DFT results

| formula | symmetry | system | functional | volume [Å³ per atom] | experimental value |
|---|---|---|---|---|---|
| Ti2V3C4 | C2/m, No. 12 | at 8 gigapascals | PBEsol | 9.7 | - |
| HfZrN2O | I4mm, No. 107 | - | PET-OMAD-S (machine-learned potential) | 17.2 | - |
| Au3Ni | P63/mmc, No. 194 | - | PBEsol | 15.4 | - |
| Cd3PbSe4 | R3m | - | r2SCAN | 31.2 | - |
| Ta3Te4 | P63/m, No. 176 | - | vdW-DF3-opt2 | 25.7 | - |
| V2MoCr | Fm-3m, No. 225 | uniaxial [110] strain of +0.75% | MACE-MPA-0 (machine-learned potential) | 13.5 | - |
| Mg2NiO3 | Immm, No. 71 | uniaxial [100] strain of -1.5% | PBEsol+U | 9.0 | - |
| NbTiB4 | P6/mmm | - | LDA | 8.6 | - |
| Ba6S5Te | C2/m, No. 12 | - | B1WC | 33.3 | - |
| rocksalt TiC | - | - | LDA | 9.7 | volume = 10.13 Å³/atom (diffraction) |
| Zn5HgO6 | C2/m, No. 12 | - | BEEF-vdW | 11.3 | - |
| Sr2Se3 | I41md, No. 109 | - | PBEsol | 27.0 | - |
| SrPtO3 | P6322 | - | SevenNet-0 (machine-learned potential) | 16.0 | - |
| Mg7S2Se3Te2 | R3m | - | vdW-DF-cx | 27.2 | - |
| GdSnAl3 | I4mm, No. 107 | - | r2SCAN | 21.9 | - |
| RuSi | P21/c, No. 14 | - | PET-OMAD-S (machine-learned potential) | 12.7 | - |
| ZrPtGa | P63/mmc, No. 194 | uniaxial [11-20] strain of -0.75% | LDA | 16.4 | - |
| NaLa2TaO6 | P21/c, No. 14 | -2.4% isotropic strain within the (010) plane | r2SCAN | 13.5 | - |
| SrMgGa4 | P-6m2, No. 187 | - | HSE06 | 21.4 | - |
| Ta3NbPt4 | Fmm2 | - | r2SCAN | 16.2 | - |
| Cu2IrGa | P4/mmm | - | HSE06 | 13.0 | - |
| α-GeTe | - | - | PET-OMAD-S (machine-learned potential) | 26.1 | GeTe (Fm-3m): volume = 27.27 Å³/atom (diffraction) |
| V2AlC MAX phase | - | uniaxial [1-100] strain of +3% | SCAN+rVV10 | 11.9 | - |
| Ge3SSe2 | C2/c, No. 15 | - | r2SCAN | 21.4 | - |